Calculated properties

## Ga₃PdSc₃Si₂ (P-62m)
r²SCAN results
field gradient Vzz (Si): -3.52 ×10²¹ V/m²
field gradient's asymmetry (Si): 0.00

## Sc3PdC4 (Immm)
r²SCAN results
field gradient Vzz (Pd): -1.32 ×10²¹ V/m²
field gradient's asymmetry (Pd): 0.95
quadrupole coupling size (Pd): 21.1 MHz
highest NQR line (Pd): 5.63 MHz
field gradient Vzz (C): -1.42 ×10²¹ V/m²
field gradient's asymmetry (C): 0.12

## Y3SbO7 (Cmcm)
r²SCAN results
field gradient Vzz (Sb): 13.4 ×10²¹ V/m²
field gradient's asymmetry (Sb): 0.32
quadrupole coupling size (Sb): 176 MHz
highest NQR line (Sb): 51.7 MHz

## La4C2Br5 (Immm)
r2SCAN+rVV10 results
field gradient Vzz (C): -2.18 ×10²¹ V/m²
field gradient's asymmetry (C): 0.20

## C₂₁H₁₂ClN₃O (P-1)
r2SCAN+rVV10 results
field gradient Vzz (O): 17.7 ×10²¹ V/m²
field gradient's asymmetry (O): 0.56
quadrupole coupling size (O): 10.9 MHz
highest NQR line (O): 3.11 MHz
field gradient Vzz (Cl): 34.5 ×10²¹ V/m²
field gradient's asymmetry (Cl): 0.12

## Mg₂SiO₄ (P-3m1)
r²SCAN results
field gradient Vzz (Si): -1.99 ×10²¹ V/m²
field gradient's asymmetry (Si): 0.00

## AlNbFe₂ (P4/mmm)
r²SCAN results
field gradient Vzz (Al): 1.96 ×10²¹ V/m²
field gradient's asymmetry (Al): 0.00
quadrupole coupling size (Al): 6.95 MHz
highest NQR line (Al): 2.08 MHz

## Au2Se (Pn-3m)
r2SCAN+rVV10 results
field gradient Vzz (Se): 0.00 ×10²¹ V/m²

## frohbergite (FeTe₂)
r²SCAN results
field gradient Vzz (Fe): -2.43 ×10²¹ V/m²
field gradient's asymmetry (Fe): 0.53
field gradient Vzz (Te): 34.3 ×10²¹ V/m²
field gradient's asymmetry (Te): 0.39
observed: field gradient asymmetry 0.2 (for Fe, give or take 0.1, at 4.2 K, by Mössbauer spectroscopy in a field, on a polycrystal)

## CaEu2AsBr3 (P4/mmm)
r2SCAN+rVV10 results
field gradient Vzz (Ca): -4.18 ×10²¹ V/m²
field gradient's asymmetry (Ca): 0.00
quadrupole coupling size (Ca): 4.12 MHz
highest NQR line (Ca): 0.883 MHz
field gradient Vzz (Eu): -17.5 ×10²¹ V/m²
field gradient's asymmetry (Eu): 0.08

## Ni₆MnHf (P4/mmm)
r²SCAN results
field gradient Vzz (Hf): -0.04 ×10²¹ V/m²
field gradient's asymmetry (Hf): 0.00
quadrupole coupling size (Hf): 3.31 MHz
highest NQR line (Hf): 0.710 MHz
field gradient Vzz (Mn): -0.20 ×10²¹ V/m²
field gradient's asymmetry (Mn): 0.00

## In₃Rh₄Fe (P4/mmm)
r²SCAN results
field gradient Vzz (Fe): 2.70 ×10²¹ V/m²
field gradient's asymmetry (Fe): 0.00

## KLa2OsO6 (P21/c)
r²SCAN results
field gradient Vzz (K): -3.45 ×10²¹ V/m²
field gradient's asymmetry (K): 0.17
quadrupole coupling size (K): 5.04 MHz
highest NQR line (K): 2.53 MHz
field gradient Vzz (La): -17.1 ×10²¹ V/m²
field gradient's asymmetry (La): 0.76

## Nb₃SeI₄Br₃ (P3m1)
r2SCAN+rVV10 results
field gradient Vzz (Nb): -9.59 ×10²¹ V/m²
field gradient's asymmetry (Nb): 0.04
quadrupole coupling size (Nb): 74.2 MHz
highest NQR line (Nb): 12.4 MHz
field gradient Vzz (Se): -4.02 ×10²¹ V/m²
field gradient's asymmetry (Se): 0.00

## Rb3(B12H12)I (R-3m)
r²SCAN results
field gradient Vzz (Rb): -3.56 ×10²¹ V/m²
field gradient's asymmetry (Rb): 0.30
quadrupole coupling size (Rb): 11.5 MHz
highest NQR line (Rb): 5.83 MHz
field gradient Vzz (I): -2.84 ×10²¹ V/m²
field gradient's asymmetry (I): 0.00

## PdAgAs₂O₇ (C2)
r²SCAN results
field gradient Vzz (Ag): -6.33 ×10²¹ V/m²
field gradient's asymmetry (Ag): 0.90
field gradient Vzz (As): 12.2 ×10²¹ V/m²
field gradient's asymmetry (As): 0.60
quadrupole coupling size (As): 91.9 MHz
highest NQR line (As): 48.7 MHz

## Zr11Rh4In9 (Cmmm)
r²SCAN results
field gradient Vzz (Rh): 11.6 ×10²¹ V/m²
field gradient's asymmetry (Rh): 0.20

## PbLiRb₂Br₅ (Cmc2₁)
r2SCAN+rVV10 results
field gradient Vzz (Li): 0.112 ×10²¹ V/m²
field gradient's asymmetry (Li): 0.28
quadrupole coupling size (Li): 0.108 MHz
highest NQR line (Li): 0.055 MHz
field gradient Vzz (Pb): -13.0 ×10²¹ V/m²
field gradient's asymmetry (Pb): 0.49

## CoTlKCl₄ (P2₁/m)
r2SCAN+U+rVV10 results
field gradient Vzz (K): -0.71 ×10²¹ V/m²
field gradient's asymmetry (K): 0.23
quadrupole coupling size (K): 1.03 MHz
highest NQR line (K): 0.521 MHz
field gradient Vzz (Tl): -9.01 ×10²¹ V/m²
field gradient's asymmetry (Tl): 0.53

## CuCo₃Sc₄ (P4/mmm)
r²SCAN results
field gradient Vzz (Cu): -1.49 ×10²¹ V/m²
field gradient's asymmetry (Cu): 0.00
quadrupole coupling size (Cu): 7.94 MHz
highest NQR line (Cu): 3.97 MHz

## 4H-CrBaO₃
r2SCAN+U results
field gradient Vzz (Cr): -0.12 ×10²¹ V/m²
field gradient's asymmetry (Cr): 0.00
quadrupole coupling size (Cr): 0.448 MHz
highest NQR line (Cr): 0.224 MHz

## Ti₂NpLi₃Se₆ (C2/m)
r²SCAN results
field gradient Vzz (Ti): 4.84 ×10²¹ V/m²
field gradient's asymmetry (Ti): 0.53
quadrupole coupling size (Ti): 28.9 MHz
highest NQR line (Ti): 6.01 MHz

## CuCaO₂ (P2₁/m)
r2SCAN+U results
field gradient Vzz (Ca): -3.07 ×10²¹ V/m²
field gradient's asymmetry (Ca): 0.28
quadrupole coupling size (Ca): 3.03 MHz
highest NQR line (Ca): 0.644 MHz
field gradient Vzz (Cu): -10.1 ×10²¹ V/m²
field gradient's asymmetry (Cu): 0.36

## Au₅MgAs (P4/mmm)
r²SCAN results
field gradient Vzz (Mg): -0.19 ×10²¹ V/m²
field gradient's asymmetry (Mg): 0.00
quadrupole coupling size (Mg): 0.916 MHz
highest NQR line (Mg): 0.275 MHz
field gradient Vzz (As): 10.5 ×10²¹ V/m²
field gradient's asymmetry (As): 0.00